Task: estimate the GGA-PBE result for hexagonal In in P6/mmm.
Answer: D_calc 6.769 g/cm^3 and unit-cell parameter c 3.163 Å
Experiment gives In (face-centred tetragonal, I4/mmm) a density of 7.31 g/cm³ (293 K).

Q: What does GGA-PBEsol give for TiAg in Pm-3m?
A: The E_f is 0.12 eV/atom.
Experiment gives TiAg (P4/nmm) a formation enthalpy of -3.199 kJ/mol, or -0.01658 eV/atom (powder, direct synthesis calorimetry).

Task: estimate the r²SCAN result for rutile NbO2 in P42/mnm (at 9 gigapascals).
Answer: lattice parameter a 4.897 Å, unit-cell parameter c 2.850 Å, D_calc 6.069 g/cm^3, average nearest-neighbor distance ⟨dNN⟩ 1.978 Å, shortest Nb–X distance (X in the first shell) 1.978 Å and longest Nb bond length in the first coordination shell 2.058 Å
In the lab, NbO2 (rutile type, P42/mnm) at ambient pressure shows a = 4.84, c = 2.99 Å (powder) and a density of 5.9 g/cm³.

Task: estimate the PET-OMat-S (machine-learned potential) result for rhombohedral sodium silver antimonide (NaAg4Sb2) in R-3m.
Answer: Voigt–Reuss–Hill shear modulus 9.21 GPa, E_Hill 25.41 GPa, elastic stiffness coefficient c11 89.05 GPa, elastic stiffness coefficient c12 53.57 GPa, elastic stiffness coefficient c13 16.40 GPa and elastic stiffness coefficient c33 31.51 GPa

Q: What does r²SCAN give for a 2D form of molybdenum hafnium sulfide (MoHfS4) (in the unit cell of MoReS4)?
A: The density of states within about 0.2 eV of the Fermi energy is 0.406 states/eV per atom.

Task: estimate the GGA-PBE result for B2 RbI (biaxially strained by -1% in the (001) plane).
Answer: E(ε) − E(0) 0.827 meV per atom and average in-plane stress (σxx + σyy)/2 (tensile > 0) -0.295 GPa

Task: estimate the HSE06 result for cubic lead ruthenium oxide (PbRuO3) in Pm-3m.
Answer: largest single-site spin moment (m_max) 1.093 μ_B

Q: What does LDA give for cubic zirconium telluride (ZrTe2) in Pa-3?
A: The energy difference ΔE with respect to the octahedral 1T phase is 306.2 meV per atom, the Voigt–Reuss–Hill shear modulus is 21.34 GPa, the E_Hill is 58.42 GPa, the ν (Hill average) is 0.369, the longitudinal acoustic velocity (polycrystalline average) is 3.935 km s⁻¹ and the S-wave velocity of the polycrystalline material is 1.794 km s⁻¹.